First-principles data

Cs$_2$AgMnSe$_4$ (space group Fddd) by r²SCAN+rVV10 => E$_{form}$ -0.81 eV atom⁻¹
Zr$_6$TaIr$_5$ (space group Cmmm) by DFT (r2SCAN) => unscreened intraband plasma energy 4.23 eV, minimum Drude plasma frequency over polarization directions 3.91 eV, lowest plasmon excitation energy 11.88 eV, LSPR quality factor −ε′/ε″ (λ = 633 nm) 0.19, solar absorptance α$_s$ (opaque) 37 %, daylight transmittance of a 10 nm film 19 %
Sr$_2$GaSbS$_5$ (space group Cmc2$_1$) by DFT (r2SCAN) => a-axis hole mass m$_h$,a 0.47 mₑ, hole effective mass along c 0.86 mₑ, hole effective mass along the b axis 7.4 mₑ
melilite-type Sr$_2$ZnGe$_2$OS$_6$ by GW (G0W0 from r²SCAN) => calculated band-gap energy 4.33 eV; vs experimental value: band gap 3.3 eV (powder, 295 K, diffuse reflectance)
Ti$_2$Fe$_4$Ga$_3$ (space group P$\bar{3}$m1) by DFT (r2SCAN) => number of electrons in occupied 4p states per Ga atom 2.6, DOS-weighted average of E − E$_F$ over occupied Ga 4p states -3.55 eV
C$_{10}$H$_{10}$Br$_4$MnN$_2$ (space group C2/c) by r²SCAN+rVV10 => cell volume per atom 12.3 Å^3/atom
SrCo$_4$Ga$_8$ (space group I4/mmm) by DFT (r2SCAN) => resistivity × MFP, worst axis 18.6 ×10⁻¹⁶ Ω m², charge-current spin polarization P$_j$ 66 %
HgGe2S2 (space group R-3m) by r²SCAN+rVV10 => energy separation between the two highest valence bands 2.46 eV
K$_3$CuTe$_2$ (space group R$\bar{3}$c) by hybrid DFT (HSE06) => calculated lowest direct bandgap 3.16 eV, calculated band-gap energy (incl. SOC) 2.78 eV, calculated lowest direct energy gap with spin–orbit effects 2.97 eV
BaTiNiAs2 (space group I-4m2) by DFT (r2SCAN) => first-neighbor distance r(Ni–As) 2.47 angstrom, first-neighbor distance r(Ti–As) 2.47 angstrom, first-neighbor distance r(Ba–As) 3.44 angstrom
Ba$_2$RhPtGa (space group P4/nmm) by DFT (r2SCAN) => first-neighbor distance r(Rh–Ga) 2.49 angstrom, first-neighbor distance r(Ba–Pt) 3.11 angstrom
Gd5Tc2O12 (space group C2/m) by hybrid DFT (HSE06) => calculated lowest direct bandgap 1.28 eV
C$_4$H$_{12}$F$_2$Ga$_2$N$_2$O$_8$P$_2$ (space group P$\bar{1}$) by r²SCAN+rVV10 => single-crystal elastic constant C24 -1.1 GPa, single-crystal elastic constant C25 6.1 GPa, single-crystal elastic constant C26 3.6 GPa, single-crystal elastic constant C34 8.1 GPa, single-crystal elastic constant C35 -1.6 GPa, single-crystal elastic constant C36 -1.1 GPa
Cu2TiAl (space group Fm-3m) by DFT (r2SCAN) => CIELAB lightness L* 68, a* value 6, color parameter b* 4, C* (CIELAB color) 7
LaY3In4 (space group Pmma) by DFT (r2SCAN) => magnetic moment at the La site 0.12 μB
Ca$_3$La$_3$Ni$_4$ (space group Amm2) by DFT (r2SCAN) => E$_{form}$ -0.11 eV atom⁻¹
ZrCo$_2$B$_2$ (space group I4/mmm) by DFT (r2SCAN) => reflection dip wavelength λ$_{dip}$ 400 nm, reflectance at the dip 37 %
Ca$_6$PdAg$_2$ (space group Immm) by DFT (r2SCAN) => mean Bader charge on calcium atoms 1.12 e, mean Bader charge on palladium atoms -2.58 e, mean Bader charge on silver atoms -2.09 e
La$_3$ScSe$_4$ (space group Cmmm) by r²SCAN+rVV10 => single-crystal elastic constant C44 18.1 GPa, single-crystal elastic constant C55 82.8 GPa, single-crystal elastic constant C66 13.9 GPa
NaLaTc$_2$O$_8$ (space group I$\bar{4}$) by r²SCAN shifted to the HSE06 gap => ordinary refractive index at 589 nm 2.04, real part of the refractive index for E ∥ c at 589 nm 2.27
Sc$_3$ZrC$_2$Se$_2$ (space group P3m1) by DFT (r2SCAN) => E$_{form}$ -1.38 eV atom⁻¹
InGeO$_3$ (space group C2/c) by DFT (r2SCAN) => E$_{form}$ -1.62 eV atom⁻¹
Rb$_2$PuBr$_6$ (space group Fm$\bar{3}$m) by r²SCAN+U => calculated lowest direct bandgap 1.37 eV, calculated band-gap energy (incl. SOC) 1.24 eV
Ti2PdPt (space group P4/mmm) by DFT (r2SCAN) => cell volume per atom 15.4 Å^3/atom